Calculated properties

[r²SCAN] BaAgAlGe2 (space group I-4m2): volume = 23 Å³ per atom
[r²SCAN] Mg3PdIn (space group C2/m): volume = 20 Å³ per atom
[PET-OMat-S+D3(BJ) (machine-learned potential)] Li4SSe (space group P4/mmm): volume = 15 Å³ per atom
[r²SCAN+rVV10] CoRhPtAl4 (space group C2/m): volume = 14 Å³ per atom
[r²SCAN] Mg2AgInSe4 (space group I-42m): volume = 27 Å³ per atom
[EAM (force field)] Ag2Cu5 (space group I4/mmm): volume = 13 Å³ per atom
[PET-OMat-S (machine-learned potential)] TaNb2W3 (space group P4/mmm): volume = 17 Å³ per atom
[CHGNet 0.3.0 (machine-learned potential)] cubic SnTe: volume = 33 Å³ per atom [measured: volume 31.45 Å³/atom (diffraction)]
[HSE] NaLiMnBr2Cl2 (space group Pm): volume = 25 Å³ per atom
[r²SCAN] W2MoGe2Si4 (space group Fmm2): volume = 14 Å³ per atom
[DFT-LDA] Cu2Sb3 (space group R-3c): volume = 21 Å³ per atom
[HSE] PbHfO3 (space group R-3) (remark: doubtful: it relaxed to a cell whose proportions differ from the given one's by over 8%): volume = 20 Å³ per atom [measured: PbHfO3 (Pbam): volume 14.12 Å³/atom (diffraction)]
[r²SCAN] AgSn (space group I4/m): volume = 23 Å³ per atom
[GGA-PBEsol] Lu2W3O12 (space group C2/c): volume = 13 Å³ per atom
[GGA-PBEsol] V4MoSn (space group Amm2): volume = 14 Å³ per atom
[PET-OMat-S (machine-learned potential)] InAg (space group Pmma): volume = 21 Å³ per atom
[GGA-PBEsol] Ti3AlN (space group R-3m): volume = 14 Å³ per atom
[GGA-PBEsol] Ir3RhIn4 (space group I4/mmm): volume = 16 Å³ per atom
[MACE-MPA-0 (machine-learned potential)] Zr2Zn3 (space group Cmcm): volume = 18 Å³ per atom
[MACE-MPA-0 (machine-learned potential)] RhPt3 (space group P4/mmm): volume = 15 Å³ per atom
[GGA-PBEsol] In4SbP3 (space group P-43m): volume = 28 Å³ per atom
[GGA-PBEsol] Ca3NiMnO6 (space group R-3c) (remark: not the ground state): volume = 11 Å³ per atom
[GGA-PBEsol] Y3AuZn2Al2Ga (space group Amm2): volume = 20 Å³ per atom
[MACE-MPA-0 (machine-learned potential)] ordered KLi2Sb0.5As0.5 (space group Pmm2): volume = 26 Å³ per atom
[r²SCAN] BaIr4In6 (space group I-42m): volume = 22 Å³ per atom
[GGA-PBEsol] Ti2InAl (space group P4/mmm): volume = 17 Å³ per atom
[PET-OMat-S (machine-learned potential)] FeCoNi3 (space group I4mm): volume = 11 Å³ per atom
[N12] TaNbGa (space group Fmm2): volume = 17 Å³ per atom
[MACE-MPA-0 (machine-learned potential)] Li3TbBi2 (space group P-3m1): volume = 23 Å³ per atom [measured: volume 22.48 Å³/atom (200 K, diffraction)]
[PET-OMat-S (machine-learned potential)] Y2CoNi3Ge4 (space group P-4m2): volume = 16 Å³ per atom
[GGA-PBEsol] SnGe3STe2Se (space group P1): volume = 25 Å³ per atom
[GGA-PBEsol] ordered KAlSe0.5S1.5 (space group P1): volume = 27 Å³ per atom